Formula & Symmetry & lab value & Functional & Calculated bandgap energy [eV] \\
\hline
RbBe₂BO₃F₂ & #155 & optical gap 8.18 eV (UV absorption edge) & HSE06@PBE & 7.92 \\